First-principles data

NbVIr10 in C2/m / DFT-PBEsol (remark: without LO-TO splitting) / highest-frequency Γ mode without LO–TO splitting 244 cm-1
MgC2 in P4_2/mnm, (001) plane strained biaxially by +1.6% / DFT-HSE06 / calculated band gap 3.82 eV
C10H6F6N2O2 in P-1, pressure: 2 GPa / r²SCAN+D4 / cell volume per atom 8.9 Å3/atom [experiment: C10H6F6N2O2 (P-1) at ambient pressure: volume = 10.64 Å³/atom (294 K, diffraction)]
V2Se3 in R-3c / DFT-r2SCAN (remark: not the ground state; doubtful) / cell volume per atom 18.5 Å3/atom
C4Br2F6Te in C2/c / r²SCAN+D3(BJ) / cell volume per atom 18.4 Å3/atom
CdHgS2 in Pna2_1, +1.5% (001) biaxial strain, out-of-plane dimension fixed / DFT-PBEsol (remark: doubtful: the gap is so narrow that the bands may be inverted) / conduction-band effective mass 0.04 m_e
FeCo3Al2 in P4/mmm, under uniaxial strain of -0.5% in the [001] direction / MACE-MPA-0 (machine-learned potential) / cell volume per atom 11.6 Å3/atom
YLuAl2O6 in P-3m1, under uniaxial strain of +2% in the [1-100] direction / DD-r²SCANH / calculated band gap 6.46 eV
Pb2MgSSe2 in I4mm, on the lattice of Pb2CdSSe2 / DFT-HSE06 / calculated lowest direct bandgap 1.611 eV
HfSn4S4Se6 in P3m1, (0001) plane strained biaxially by +1% / GW (G0W0 from PBE) / onset of the high-absorption region (α ≥ 10/μm) 2.359 eV / reflectance at 589 nm 30.35 % / refractive index at 589 nm 3.439 / optical constant k at λ = 589 nm 0.213 / refractive index at 193 nm 2.474 / optical constant k at λ = 193 nm 2.360
Ba5Sn in P4/mmm / DFT-r2SCAN / theoretical density 3.908 g/cm^3 / mean distance to the closest neighbouring atom 3.989 Å / a-axis length 4.370 Å / average Sn-site bond length (8 nearest neighbors) 3.607 Å
Co5Mo3 in P4/mmm / DFT-r2SCAN / net spin moment 0.57 μ_B/atom
Zr2TeSe in P-1 / PET-OMat-S (machine-learned potential) / cell volume per atom 22.4 Å3/atom
MnPt6Ni in P4/mmm / PBEsol+SOC / net spin moment 0.58 μ_B/atom
Ni2In-type SrF2 in P6_3/mmc / DFT-r2SCAN / cell volume per atom 14.0 Å3/atom [experiment: SrF2 (Fm-3m): volume = 16.26 Å³/atom (diffraction)]
In4Al3N2P5 in R3m / DFT-r2SCAN / formation energy -0.36 eV/atom
Pb6S2SeTe3 in C2/m / rMGGAC / calculated band gap 1.02 eV
WPd3 in Pm-3n / EAM (force field) / longitudinal sound speed in the polycrystalline material 4.323 km s⁻¹ / shear sound speed (polycrystalline) 1.676 km s⁻¹ / Debye characteristic temperature from elastic data 224.3 K
Os2Fe4GaSn in Amm2, (010) plane strained biaxially by +2.4% / LAK / net spin moment 1.62 μ_B/atom
Ca2AuO2I in R-3m, +0.75% biaxial strain in the (10-10) plane / DFT-r2SCAN / cell volume per atom 21.8 Å3/atom
CsNa2As in R3m / MACE-MPA-0 (machine-learned potential) / lowest q = 0 optical phonon frequency ν_opt (minus sign if imaginary) 37.96 cm-1
TiCo4Pt3 in I4/mmm, pressure: 9 GPa / PBEsol+SOC / DOS near E_F (about ±0.2 eV) 0.999 states/eV per atom / maximum local spin moment 1.278 Bohr magnetons / largest absolute orbital contribution to an atom's magnetic moment 0.072 Bohr magnetons
In4GaB2P7 in Imm2, (010) plane strained biaxially by +1% / PET-MAD-S 1.6+D3(BJ) (machine-learned potential) / total energy per atom referenced to zero strain 1.952 meV/atom / mean in-plane stress σ_∥ (positive = tensile) 1.516 GPa
TaW5Cr in Fmm2 / MACE-MPA-0 (machine-learned potential) / cell volume per atom 15.8 Å3/atom
YbNiAs in P-62m, pressure: 6 GPa / r²SCAN-L / DOS near E_F (about ±0.2 eV) 0.550 states/eV per atom
Ti3Sn in P6_3/mmc, fixed Hf3Sn cell / DFT-PBEsol / DOS near E_F (about ±0.2 eV) 1.443 states/eV per atom
pseudowollastonite-type SrSiO3, under uniaxial strain of +1.2% in the [010] direction / rigid-ion Morse (force field) / cell volume per atom 15.4 Å3/atom [experiment: unstrained SrSiO3 (C2/c): volume = 14.92 Å³/atom (293 K, diffraction)]
Y6Ru4ZnCd in P4/mmm, under uniaxial strain of -2.25% in the [001] direction / DFT-PBEsol / DOS near E_F (about ±0.4 eV) 0.625 states/eV per atom / uniaxial stress σ (positive in tension) -1.812 GPa
In5N2Sb3 in Imm2, +1.6% uniaxial strain along [010] / MS1 / DOS near E_F (about ±0.2 eV) 0.259 states/eV per atom
Ta3PdPt2 in P4/mmm / DFT-HSE06 / formation energy -0.62 eV/atom
C18H4Cl4As4S4 in P-1, under uniaxial strain of +3% in the [001] direction / rVV10 / calculated band gap 0.64 eV
Zn5CdSnO8 in Immm / ωB97X / calculated lowest direct bandgap 6.960 eV / median photon energy hν for optical transitions 15.25 eV